Calculated properties

Formula & Symmetry & Case & expt. & Method & Remark & Result \\
\hline
Al3GaEu2 & R-3m, no. 166 & -1.5% isotropic strain within the (0001) plane & - & GGA-PBEsol & - & mean atomic volume 20.2 Å³/atom \\
elpasolite Cs2LiYCl6 & Fm-3m & -2.4% uniaxial strain along [001] & - & LDA & - & strain energy 2.086 meV/atom; uniaxial stress (+ tensile, − compressive) -1.083 GPa \\
InScN2 & P4/mmm, no. 123 & uniaxially strained by +1.2% along [110] & - & GGA-PBE & - & softest optical mode frequency at q = 0 (negative if unstable) 134.7 cm-1 \\
Sn3Ti2O10 & P4_2/mnm, no. 136 & - & - & MACE-MPA-0 (machine-learned potential) & - & incompressibility 177 GPa \\
Al4In2N3Sb3 & P3m1, no. 156 & pressurized to 2 GPa & - & rVV10 & - & mean density of states in a window of roughly ±0.4 eV centred on E_F 0.290 states/eV per atom \\
Al6CuPt2NiCo2 & Pmm2, no. 25 & uniaxially strained by +2.4% along [001] & - & MACE-MPA-0 (machine-learned potential) & - & mean atomic volume 13.0 Å³/atom \\
Sc2GeSiO7 & Cm, no. 8 & - & - & SevenNet-l3i5 (machine-learned potential) & - & G_VRH 59.56 GPa; E_Hill 157.4 GPa; VRH Poisson's ratio 0.322; polycrystalline longitudinal elastic wave velocity v_l 7.817 km s⁻¹; shear sound speed (polycrystalline) 4.009 km s⁻¹; elastic-constant Debye temperature T_D 578.7 K \\
2H-WSSe & P63mc & - & - & PBE+D3(BJ) & - & lattice parameter along the a axis 3.216 Å; cell parameter along the c axis 12.44 Å; ρ_calc 8.795 g/cm³; average nearest-neighbour interatomic distance 2.452 Å \\
GaScO3 & R3c, no. 161 & - & - & PW91 & - & calculated band-gap energy 3.97 eV \\
TaAs2 & I4/mmm, no. 139 & - & - & rev-vdW-DF2 & - & mean density of states in a window of roughly ±0.2 eV centred on E_F 0.470 states/eV per atom; average v_F 8.737 10⁵ m/s \\
SnHfSeS3 & - & nanosheet, uniaxial strain ε_yy = +1.6%, y in-plane and ⊥ shortest lattice vector & - & revPBE & - & average electron effective mass 0.36 m_e \\
AlGaBN3 & P3m1, no. 156 & pressurized to 7.5 GPa & - & GGA-PBEsol & - & relative change in volume ΔV/V_0 -3.107 % \\
Tl2MoB2 & Imm2, no. 44 & - & - & PET-MAD-S 1.6 (machine-learned potential) & - & E_f 0.67 eV atom⁻¹ \\
PtPdTe2 & R3m, no. 160 & - & - & optB88-vdW & - & E_f -0.19 eV atom⁻¹ \\
AuO4I & I-42m, no. 121 & - & - & PBE+D3(BJ) & - & calculated band-gap energy 0.00 eV \\
In3P2As & Imm2, no. 44 & uniaxially strained by +1.5% along [100] & - & PET-OMat-S (machine-learned potential) & - & strain energy 1.425 meV/atom; uniaxial stress (+ tensile, − compressive) 1.121 GPa \\
Al4P3Sb & Amm2, no. 38 & - & - & PBE+D3 & - & calculated lowest direct bandgap 0.540 eV \\
MnVO3 & R-3 & - & - & PBEsol+U & doubtful & mean density of states in a window of roughly ±0.2 eV centred on E_F 0.524 states/eV per atom; spin polarization P close to the Fermi level -99.97 % \\
stishovite (SiO2) & P4_2/mnm, no. 136 & pressurized to 3 GPa & SiO2 (P42/mnm) at ambient pressure: optical gap 8.75 eV (single crystal, 290 K, optical absorption threshold) & GW (G0W0@PBE) & - & calculated lowest direct bandgap 7.965 eV \\
VTaTi2Si4 & Pmmm, no. 47 & uniaxially strained by +0.75% along [010] & - & WC & - & mean density of states in a window of roughly ±0.2 eV centred on E_F 0.538 states/eV per atom \\
W3MoTe8 & P-6m2 & -1.2% uniaxial strain along [11-20] & - & GGA-PBE & - & calculated band-gap energy 0.85 eV \\
BeSO4 & I-4, no. 82 & - & - & r²SCAN & - & C33 103.1 GPa; C44 38.75 GPa; VRH Poisson's ratio 0.121; polycrystalline longitudinal elastic wave velocity v_l 5.835 km s⁻¹; shear sound speed (polycrystalline) 3.831 km s⁻¹; elastic-constant Debye temperature T_D 551.3 K \\
NbTaO5 & P2/m, no. 10 & +2.4% (001) biaxial strain, out-of-plane dimension fixed & - & optB88-vdW & - & average electron effective mass 1.27 m_e \\
TaTiRu3Co3 & P4mm & -2% biaxial strain in the (001) plane & - & r²SCAN & - & out-of-plane strain ε_⊥ for the (001) orientation 2.460 % \\
TaNb2VO10 & Pm & - & - & r²SCAN & - & E_f -2.77 eV atom⁻¹ \\
Pd3NiGe4 & Pm & at 2.5 GPa & - & RPBE & - & mean atomic volume 16.0 Å³/atom \\
cubic TiPbO3 & Pm-3m, no. 221 & - & TiPbO3 (P4mm): Young's modulus 81 GPa (298 K); TiPbO3 (tetragonal perovskite, P4mm): Poisson's ratio 0.2 & GGA-PBEsol & - & G_VRH 98.77 GPa; E_Hill 252.5 GPa; total energy with respect to the R3m structure 11.13 meV/atom; VRH Poisson's ratio 0.278; polycrystalline longitudinal elastic wave velocity v_l 6.208 km s⁻¹ \\
GeSc2SeTe3 & R3m, no. 160 & - & - & optB88-vdW & doubtful: it includes the strain energy of another functional's geometry & E_f -1.04 eV atom⁻¹ \\
PbZrCa2O6 & P4/mmm, no. 123 & - & - & GGA-PBE & - & softest optical mode frequency at q = 0 (negative if unstable) -227.3 cm-1; one-third of the trace of the high-frequency dielectric tensor 4.929; long-wavelength index of refraction (isotropic average) 2.220; n_e − n_o -0.029 \\
Ni9CoFeMn & P4mm, no. 99 & - & - & GGA-PBE & - & net magnetization 1.12 μB per atom \\
InYN2 & R-3m, no. 166 & - & - & GGA-PBE & doubtful & static dielectric constant ε_0 50.6 \\
SnSiO4 & Cmmm & +1.5% biaxial strain in the (001) plane & - & rigid-ion Morse (force field) & - & strain energy 6.713 meV/atom; average in-plane normal stress (+ tensile, − compressive) 6.934 GPa \\